* MoVN₂ (P-3m1), biaxial ε∥ = +3%, (0001) plane: DFT (r2SCAN) computed band gap 0.00 eV
* quartz-type aluminum arsenate, lattice fixed to that of AlPO₄: HSE06@PBE computed band gap 6.05 eV
* SnSSe (P3m1), biaxial ε∥ = +0.8%, (0001) plane: r2SCANh computed band gap 1.19 eV; vs expt.: SnSSe (alloy, P-3m1): band gap 1.59 eV (nanostructure, diffuse reflectance)
* Mn3PtRu2Sb3 (P3m1): DFT (PBE) computed band gap 0.00 eV
* ordered In₀.₄Sc₀.₆N (C2/m): revPBE computed band gap 1.64 eV
* CuPt-ordered Ga₀.₅Al₀.₅As: PBE0@PBE computed band gap 2.24 eV
* KNaFe4As4 (Cmmm), no spin: r2SCAN+rVV10 computed band gap 0.00 eV
* Hf₂LaKO₆ (Amm2): HSE06@PBE computed band gap 5.50 eV
* Zn₂HgS₂Se (Imm2): HSE06@PBE computed band gap 1.54 eV
* α-quartz SiO2 (P3121): HSE06+D3(BJ) computed band gap 7.43 eV; vs expt.: band gap 9.0 eV (quartz, approximate)
* ordered Hf₀.₅Ti₀.₅O₂ (P-4m2): hybrid DFT (HSE06) computed band gap 3.88 eV; vs expt.: Hf0.5Ti0.5O2 (orthorhombic, Pbcn): optical gap 3.42 eV (film, annealed, indirect allowed transition, XPS Hf:Ti 0.38:0.62, optical absorption)
* Ni₂TiBaSb₂ (R3m), [0001] axis strained uniaxially by +2%: DFT (PBE) computed band gap 0.00 eV
* barium zirconium sulfide (P6₃/mmc): LAK computed band gap 0.26 eV; vs expt.: BaZrS3 (Pnma): band gap 1.92 eV (single crystal, 295 K, band-to-band photoluminescence)
* VTi₂HfSi₄ (Pmmm): LAK computed band gap 0.00 eV
* In₃Sc₂Y₃N₈ (Cm), biaxial ε∥ = +2%, (010) plane: mBJ computed band gap 2.01 eV
* Si2GeO6 (C222), +1% biaxial strain in the (100) plane: DFT (LDA) computed band gap 4.42 eV
* ZnGaScO₄ (R3m), lattice fixed to that of InGaZnO₄: DFT (PBE) computed band gap 2.11 eV
* ordered In₀.₅Ga₀.₂₅Al₀.₂₅As (Pmm2), biaxial ε∥ = +1.5%, (100) plane: DFT (r2SCAN) computed band gap 0.23 eV
* YAlO3 (Pnma): DFT (PBE) computed band gap 5.75 eV
* SnGe (P63mc): SCAN computed band gap 0.00 eV
* Zn₂PCl (P3m1): PBEsol+D3(BJ) computed band gap 0.00 eV
* LaNbO4 (P-4m2): GW (G₀W₀@PBE) computed band gap 2.35 eV; vs expt.: LaNbO4 (monoclinic fergusonite, C2/c): band gap 4.35 eV (powder, UV-vis diffuse reflectance)
* chalcopyrite SnMgAs₂: HSE06@PBE computed band gap 1.16 eV
* Co₆FeMn (P4/mmm), lattice fixed to that of MnFePt₆: DFT (PBE) computed band gap 0.00 eV
* TiNb₂Ta₂C₅ (Cm), biaxial ε∥ = -2.4%, (010) plane: DFT (PBE) computed band gap 0.00 eV
* PtSnS₄ (P2/m), biaxial ε∥ = -0.5%, (100) plane: PBE0@PBE computed band gap 2.01 eV
* titanium orthosilicate (Cmmm), [100] axis strained uniaxially by -1.5%: WC computed band gap 1.02 eV
* BiAlO₃ (R-3): HSE06@PBE computed band gap 4.08 eV
* wurtzite Si₀.₅Ge₀.₅, uniaxial strain ∥ [11-20]: -4.5%, transverse dimensions constant: mBJ computed band gap 0.64 eV; vs expt.: Si0.5Ge0.5 (alloy, amorphous): optical gap 1.43 eV (film, hydrogenated a-Si,Ge:H, about 50 at.% Ge, magnetron sputtered, Tauc plot)
* InGa2AlO6 (R3): GW (G₀W₀@PBE) computed band gap 4.42 eV
* ordered W₀.₅Mo₀.₅S₂, two-dimensional crystal, uniaxial strain εyy = +3%, y in-plane and ⊥ shortest lattice vector: HSE03 computed band gap 2.03 eV
* BiSbTe3, sheet: TPSS computed band gap 0.82 eV